First-principles data

compound	symmetry	case	method	remark	net magnetic moment [μB per atom]	measured
Mn$_{2}$NCl	P3m1, No. 156	-	GGA-PBEsol	-	0.69	-
MnNiAs	P$\bar{6}$2m, No. 189	at 6 GPa	GGA-PBEsol	-	0.81	-
MnSiF6	P4/mmm	on the lattice of MgSiF6	rev-vdW-DF2	-	0.57	-
HfZr2VN4	P4mm	-1% biaxial strain in the (001) plane	GGA-PBE	-	0.19	-
YFO	P6$_{3}$/mmc, No. 194	spins alternating (0001) planes	TPSS	-	0.00	-
FeCoPdNi	Pmmm	-	r²SCAN	-	1.46	FeCoPdNi (alloy, Fm-3m): saturation moment per atom = 1.453 μB (50 K, isothermal magnetization)
MoVS$_{4}$	P$\bar{3}$m1, No. 164	+1% uniaxial strain along [1-100], other dimensions held	LDA	-	0.00	-
VSnS4	Cmmm	at 3 GPa	GGA-PBE	-	0.18	-
manganese nickel nitride	Pm$\bar{3}$m, No. 221	+1.5% uniaxial strain along [001]	GGA-PBE	-	1.51	-
MnFe$_{4}$Pt$_{2}$Ni$_{3}$	Pm, No. 6	-	GGA-PBEsol	-	1.70	-
LaCo$_{2}$Zn	P6$_{3}$/mmc, No. 194	-	GGA-PBE	-	0.43	-
titanium bismuth scandium oxide (TiBiSc2O6)	#155	-	r²SCAN	-	0.10	-
Gd$_{2}$Zn$_{6}$Ge$_{3}$	P$\bar{6}$2m, No. 189	-	PBE+U	-	0.00	-
L12-ordered Fe$_{3}$Pt	-	at 9 GPa	RPBE	doubtful	2.10	Fe3Pt (Cu3Au (L1_2) type, ordered, Pm-3m) at ambient pressure: saturation moment per atom = 2.2 μB (extrapolated to 0 K, magnetization)
Cd6RuPtC2	P4/mmm	-	r²SCAN	-	0.17	-
CoNiAl$_{2}$	Cmcm, No. 63	+2% biaxial strain in the (001) plane	LDA	-	0.00	-
FeCoPt	P3m1, No. 156	-	GGA-PBEsol	-	1.54	-
NiBr$_{3}$	R$\bar{3}$, No. 148	on the lattice of CrBr3	GGA-PBE	-	0.25	-
Fe4Co3Ni	P4/mmm	-	GGA-PBEsol	-	2.11	-
HfNbTi$_{2}$O$_{8}$	Cmmm, No. 65	-	optB88-vdW	-	0.07	-
MnPd	Pm$\bar{3}$m, No. 221	-	LDA	not the ground state	2.14	-
HfV$_{3}$Se$_{8}$	P1, No. 1	-	GGA-PBE	-	0.26	-
MnMgCl2Br2	C2/m	-	GGA-PBE	-	0.83	-
NaMnBi	P4/nmm, No. 129	+1.5% biaxial strain in the (110) plane	LDA	-	0.00	-
RuCo	Pm$\bar{3}$m, No. 221	-	GGA-PBEsol	-	0.76	-
TiVO$_{4}$	I$\bar{4}$m2, No. 119	-2% biaxial strain in the (110) plane	LDA	-	0.15	-
cubic perovskite strontium cobaltate	-	-0.8% biaxial strain in the (001) plane	optB88-vdW	-	0.51	unstrained SrCoO3 (cubic perovskite, Pm-3m): saturation moment per atom = 0.5 μB
W$_{7}$Co	Cmmm, No. 65	-	GGA-PBE	-	0.22	-
CdMnO$_{2}$	R$\bar{3}$m, No. 166	+1.5% biaxial strain in the (0001) plane	GGA-PBE	not the ground state	1.24	-
Li2HfVO4	P4/mmm	-	LAK	-	0.31	-
manganous bromide	-	two-dimensional crystal	LDA (VWN)	-	1.67	-
NaCl-type iron mononitride	-	on the lattice of VN	WC	-	1.25	-